| formula | symmetry | system | theory | remark | result | expt. |
|---|---|---|---|---|---|---|
| orthorhombic titanium germanide (TiGe) | Pnma, no. 62 | keeping the ZrGe lattice | DFT-HSE06 | without LO-TO splitting | highest optical phonon frequency at Γ 225 cm-1 | - |
| MgLa2ZrO6 | C2/m | - | DD-RSH-CAM | - | calculated min. direct gap 6.907 eV | - |
| monoclinic sodium lithium strontium bromide (NaLiSrBr4) | Cm, no. 8 | at 3 GPa | DFT-HSE06 | without LO-TO splitting | highest optical phonon frequency at Γ 279 cm-1 | - |
| TiV2RuN2 | Imm2 | - | SevenNet-0 (machine-learned potential) | - | lowest zone-centre optic mode frequency (negative when imaginary) 36.85 cm-1 | - |
| tetragonal lanthanum ruthenium aluminum boride (LaRu2Al2B) | P4/mmm, no. 123 | - | HISS | - | atomic volume 16.5 Å³/atom | volume = 16.73 Å³/atom (295 K, diffraction) |
| ZnSiN2 | R-3m | - | DSH | - | calculated min. direct gap 4.695 eV | - |
| orthorhombic rubidium gold fluoride (RbAuF4) | Immm, no. 71 | - | DSH+SOC | - | calculated energy gap 7.75 eV | - |
| orthorhombic Ti4PtZn intermetallic | Cmmm, no. 65 | - | DFT-HSE06 | - | density of electronic states g(E) within roughly 0.2 eV on either side of the Fermi level 0.637 states/eV per atom; polycrystalline shear modulus in the Voigt-Reuss-Hill approximation 51.00 GPa; E_VRH 137.4 GPa; Hill-averaged Poisson ratio 0.347; isotropic aggregate VP 5.268 km s⁻¹; transverse wave speed cT in a polycrystalline solid 2.548 km s⁻¹ | - |
| rhombohedral Cd3ZnS2Te2 | R3m, no. 160 | - | DFT-HSE06 | - | heat of formation -0.67 eV per atom | - |
| NbMoPt6Zn4 | I4/mmm | - | DFT-PBEsol | - | density of electronic states g(E) within roughly 0.4 eV on either side of the Fermi level 0.418 states/eV per atom; polycrystalline shear modulus in the Voigt-Reuss-Hill approximation 93.50 GPa; E_VRH 245.6 GPa; maximum phonon frequency at Γ (simulation cell) 224.8 cm-1; formation energy referenced to the P4/mmm phases of MoPt3Zn2 and NbPt3Zn2 -9.370 meV/atom; Hill-averaged Poisson ratio 0.314 | - |
| trigonal rubidium sodium silver telluride (RbNaAg2Te2) | P-3m1, no. 164 | - | MACE-MPA-0 (machine-learned potential) | - | heat of formation -0.63 eV per atom | - |
| Ag2CuAl | P4/mmm | - | vdW-DF-cx | - | atomic volume 15.2 Å³/atom | - |
| Ga2AlN2P | Cm | - | DFT-PBEsol | - | atomic volume 13.6 Å³/atom | - |
| monoclinic TlCdFBr2 | P21/m, no. 11 | - | DD-PBE0 | - | calculated energy gap 4.83 eV | - |
| tetragonal VCu3 intermetallic | I4/mmm, no. 139 | keeping the VNi3 lattice | PBEsol+DMFT | - | maximum dynamically screened moment of a d shell in the paramagnetic state 2.229 μB; maximum short-time (τ = 0) d-shell moment 2.774 μB | - |
| orthorhombic MgSeO4 | Pmn21, no. 31 | - | DFT-HSE06 | - | me* 0.48 m0 | - |
| trigonal sodium silicide (NaSi) | P3m1, no. 156 | - | MACE-MPA-0 (machine-learned potential) | doubtful: it includes the strain energy of another functional's geometry | heat of formation 0.03 eV per atom | - |
| tetragonal KRbRuO2Cl4 | I-4m2, no. 119 | - | DFT (LDA) | - | calculated min. direct gap 1.393 eV | - |
| Rb4Br2IClF4 | Amm2 | - | DD-PBE0 | - | calculated energy gap 5.28 eV | - |
| Ti2Al | I4/mmm | - | revTPSS | - | atomic volume 16.3 Å³/atom | - |
| trigonal W5Mo intermetallic | P-3m1, no. 164 | - | DFT-PBEsol | - | phonon-limited in-plane resistivity ρab at room temperature 5.107 micro-ohm cm; e-ph resistivity at room temperature (I ∥ c) 5.181 micro-ohm cm; λ 0.296; electron mean free path at room temperature 16.60 nm | - |
| Ga4Al3NP6 | R3m | - | r²SCAN0 | - | calculated min. direct gap 2.121 eV | - |
| orthorhombic Cu2CdHfSe2Te2 | Fmm2, no. 42 | +1% (001) biaxial strain, out-of-plane dimension fixed | DFT (LDA) | - | calculated min. direct gap 0.776 eV | - |
| orthorhombic Be2Cd3Se2Te3 | Imm2, no. 44 | at 2 GPa | DFT (LDA) | - | calculated min. direct gap 0.750 eV | - |